Computed values

At the SevenNet-l3i5 (machine-learned potential) level, Eu2STe in P4/mmm shows a C44 of 16.87 GPa, a Poisson's ratio from the Hill-averaged bulk and shear moduli of 0.229, a speed of sound (longitudinal, polycrystalline) of 3.326 km s⁻¹, a polycrystalline transverse sound velocity of 1.972 km s⁻¹ and a θD from elastic constants of 207.3 K.

At the PET-MAD-S 1.6 (machine-learned potential) level, CaSnNCl in R3m shows a C44 of 6.93 GPa, a Poisson's ratio from the Hill-averaged bulk and shear moduli of 0.293, a speed of sound (longitudinal, polycrystalline) of 3.524 km s⁻¹, a polycrystalline transverse sound velocity of 1.905 km s⁻¹ and a θD from elastic constants of 227.5 K.

According to PET-OMat-S (machine-learned potential), Mg5HgS6 in P3m1 has a C44 of 17.64 GPa, a Poisson's ratio from the Hill-averaged bulk and shear moduli of 0.347, a speed of sound (longitudinal, polycrystalline) of 5.099 km s⁻¹, a polycrystalline transverse sound velocity of 2.470 km s⁻¹ and a θD from elastic constants of 287.7 K.

At the PET-MAD-S 1.6 (machine-learned potential) level, ordered Ta0.5Nb0.5C in P-6m2 shows a C44 of 32.50 GPa.

According to PET-OMat-S (machine-learned potential), VSiC2 in P3m1 has a C44 of 42.49 GPa.

According to Stillinger-Weber (force field), Hg3SSeTe in P3m1 has a C44 of 16.40 GPa, a Poisson's ratio from the Hill-averaged bulk and shear moduli of 0.351, a speed of sound (longitudinal, polycrystalline) of 3.005 km s⁻¹, a polycrystalline transverse sound velocity of 1.440 km s⁻¹ and a θD from elastic constants of 157.4 K.

At the PET-OMat-S (machine-learned potential) level, wurtzite InP in P63mc shows a C44 of 26.96 GPa, a Poisson's ratio from the Hill-averaged bulk and shear moduli of 0.269, a Vickers hardness predicted by an empirical model of 4.747 GPa, a speed of sound (longitudinal, polycrystalline) of 4.661 km s⁻¹, a polycrystalline transverse sound velocity of 2.621 km s⁻¹ and a θD from elastic constants of 291.4 K. In the lab, InP (F-43m) shows a Poisson's ratio of 0.292 (isotropic average of measured elastic constants) and a longitudinal speed of sound of 5.13 km/s. In the lab, InP (cubic, F-43m) shows a Knoop hardness of 535 kgf/mm² (298 K). In the lab, InP (zincblende, F-43m) shows a transverse speed of sound of 3.1 km/s (300 K) and a Debye temperature of 321 K (300 K).

According to PET-OMAD-S (machine-learned potential), Cs2SrSnCl6 in P4/mmm has a C44 of 5.47 GPa.

At the DFT-PBE level, Ge3C in P-4m2 shows a C44 of 78.61 GPa, a Poisson's ratio from the Hill-averaged bulk and shear moduli of 0.232, a Vickers hardness predicted by an empirical model of 9.047 GPa, a speed of sound (longitudinal, polycrystalline) of 5.627 km s⁻¹, a polycrystalline transverse sound velocity of 3.323 km s⁻¹ and a θD from elastic constants of 421.5 K.

At the PET-OMAD-S (machine-learned potential) level, Ti3V2N5 in R-3m shows a C44 of 194.2 GPa, a Poisson's ratio from the Hill-averaged bulk and shear moduli of 0.267, a speed of sound (longitudinal, polycrystalline) of 8.989 km s⁻¹, a polycrystalline transverse sound velocity of 5.066 km s⁻¹ and a θD from elastic constants of 808.3 K.

At the PET-OMat-S (machine-learned potential) level, LaOs3Si2 in P6/mmm shows a C44 of 101.1 GPa, a Poisson's ratio from the Hill-averaged bulk and shear moduli of 0.337, a speed of sound (longitudinal, polycrystalline) of 4.932 km s⁻¹, a polycrystalline transverse sound velocity of 2.447 km s⁻¹ and a θD from elastic constants of 317.5 K.

At the SevenNet-l3i5 (machine-learned potential) level, Ta2Nb2CN3 in P-6m2 shows a C44 of 143.2 GPa, a Poisson's ratio from the Hill-averaged bulk and shear moduli of 0.335, a speed of sound (longitudinal, polycrystalline) of 6.561 km s⁻¹, a polycrystalline transverse sound velocity of 3.269 km s⁻¹ and a θD from elastic constants of 488.8 K.

According to MACE-MPA-0 (machine-learned potential), MgCd2Mn3Te6 in P4/mmm has a C44 of 19.41 GPa.

According to SevenNet-0 (machine-learned potential), ordered Ge0.1Si0.9 in R3m has a C44 of 42.55 GPa, a Poisson's ratio from the Hill-averaged bulk and shear moduli of 0.284, a Vickers hardness predicted by an empirical model of 6.906 GPa, a speed of sound (longitudinal, polycrystalline) of 7.624 km s⁻¹, a polycrystalline transverse sound velocity of 4.184 km s⁻¹ and a θD from elastic constants of 505.9 K.

According to PET-MAD-S 1.6 (machine-learned potential), ordered Ta0.5Nb0.5Si in R-3m has a C44 of 122.9 GPa.

According to SCAN, Hf2Si2SeS in P4mm (remark: doubtful) has a C44 of 94.50 GPa, a Poisson's ratio from the Hill-averaged bulk and shear moduli of 0.224, a speed of sound (longitudinal, polycrystalline) of 5.157 km s⁻¹, a polycrystalline transverse sound velocity of 3.076 km s⁻¹ and a θD from elastic constants of 392.4 K.

According to PET-MAD-S 1.6 (machine-learned potential), PWO in I41/amd has a C44 of 12.78 GPa, a Poisson's ratio from the Hill-averaged bulk and shear moduli of 0.384, a speed of sound (longitudinal, polycrystalline) of 3.549 km s⁻¹, a polycrystalline transverse sound velocity of 1.539 km s⁻¹ and a θD from elastic constants of 200.1 K.

At the PET-MAD-S 1.6 (machine-learned potential) level, TaSi2CGe2 in P3m1 shows a C44 of 34.31 GPa.

At the MACE-MPA-0 (machine-learned potential) level, HfZr4CN4 in R-3m shows a C44 of 165.9 GPa, a Poisson's ratio from the Hill-averaged bulk and shear moduli of 0.262, a speed of sound (longitudinal, polycrystalline) of 7.455 km s⁻¹, a polycrystalline transverse sound velocity of 4.234 km s⁻¹ and a θD from elastic constants of 607.5 K.

At the PET-OMat-S (machine-learned potential) level, ordered Cd0.5Zn0.5Te in P-4m2 (on the lattice of HgZnTe2) shows a C44 of 23.56 GPa, a Poisson's ratio from the Hill-averaged bulk and shear moduli of 0.300, a speed of sound (longitudinal, polycrystalline) of 3.304 km s⁻¹, a polycrystalline transverse sound velocity of 1.766 km s⁻¹ and a θD from elastic constants of 183.0 K.

At the MACE-MPA-0 (machine-learned potential) level, Ba2TiRuO6 in P4/mmm shows a C44 of 89.84 GPa, a Poisson's ratio from the Hill-averaged bulk and shear moduli of 0.290, a speed of sound (longitudinal, polycrystalline) of 6.435 km s⁻¹, a polycrystalline transverse sound velocity of 3.501 km s⁻¹ and a θD from elastic constants of 490.8 K.

According to SevenNet-l3i5 (machine-learned potential), ZrCrN2 in P-3m1 (remark: not the ground state) has a C44 of 60.97 GPa, a Poisson's ratio from the Hill-averaged bulk and shear moduli of 0.311, a speed of sound (longitudinal, polycrystalline) of 6.541 km s⁻¹, a polycrystalline transverse sound velocity of 3.425 km s⁻¹ and a θD from elastic constants of 517.7 K.

According to r2SCAN+rVV10, Ga3P2As in P3m1 (on the lattice of In3P2As) has a C44 of 33.40 GPa, a Poisson's ratio from the Hill-averaged bulk and shear moduli of -0.035, a speed of sound (longitudinal, polycrystalline) of 4.360 km s⁻¹, a polycrystalline transverse sound velocity of 3.135 km s⁻¹ and a θD from elastic constants of 339.2 K.

According to PBE+D3(BJ), ZrSSe in P-3m1 (on the lattice of SnSSe) (remark: doubtful: differences from other cells or methods may come from unequal k-meshes, smearings or other settings) has a C44 of 11.45 GPa.

According to DFT-PBE, fcc ruthenium metal has a C44 of 251.5 GPa, a Poisson's ratio from the Hill-averaged bulk and shear moduli of 0.241, a speed of sound (longitudinal, polycrystalline) of 6.811 km s⁻¹, a polycrystalline transverse sound velocity of 3.976 km s⁻¹ and a θD from elastic constants of 546.9 K. In experiments on Ru (P63/mmc), the longitudinal speed of sound is 6.78 km/s (single crystal, 295 K). In experiments on Ru (hcp, P63/mmc), the Poisson's ratio is 0.25 and the transverse speed of sound is 3740 m/s. In experiments on Ru (hexagonal, P63/mmc), the Debye temperature is 600 K (approximate).

At the DFT-PBE level, CuNbO3 in R-3c shows a C44 of 59.69 GPa, a highest zone-center phonon frequency of the computed cell of 744.2 cm-1, a Poisson's ratio from the Hill-averaged bulk and shear moduli of 0.393, a speed of sound (longitudinal, polycrystalline) of 6.718 km s⁻¹, a polycrystalline transverse sound velocity of 2.816 km s⁻¹ and a θD from elastic constants of 421.1 K.

According to PET-OMAD-S (machine-learned potential), NiAg2O4 in I41/a has a C44 of 16.23 GPa, a Poisson's ratio from the Hill-averaged bulk and shear moduli of 0.370, a speed of sound (longitudinal, polycrystalline) of 4.899 km s⁻¹, a polycrystalline transverse sound velocity of 2.223 km s⁻¹ and a θD from elastic constants of 332.0 K.

At the EAM (force field) level, AgCo in P-6m2 shows a C44 of 37.50 GPa, a Poisson's ratio from the Hill-averaged bulk and shear moduli of 0.355, a speed of sound (longitudinal, polycrystalline) of 4.590 km s⁻¹, a polycrystalline transverse sound velocity of 2.174 km s⁻¹ and a θD from elastic constants of 300.2 K.

At the PET-OMat-S (machine-learned potential) level, Cd2HgZnS4 in P3m1 (P3m1 order with 30% unlike pairs) shows a C44 of 16.74 GPa, a highest zone-center phonon frequency of the computed cell of 305.3 cm-1 and a configurational energy relative to the ordered P3m1 structure containing 40% unlike pairs of -0.576 meV/atom.

According to rev-vdW-DF2, CaHfLi2Sn4 in P4/mmm has a C44 of 17.66 GPa.

According to SevenNet-l3i5 (machine-learned potential), Ti3Cr3Al2C4 in P-3m1 has a C44 of 70.91 GPa.

According to PET-MAD-S 1.6+D3(BJ) (machine-learned potential), Ru4Ge3Pb in R3 has a C44 of 68.19 GPa.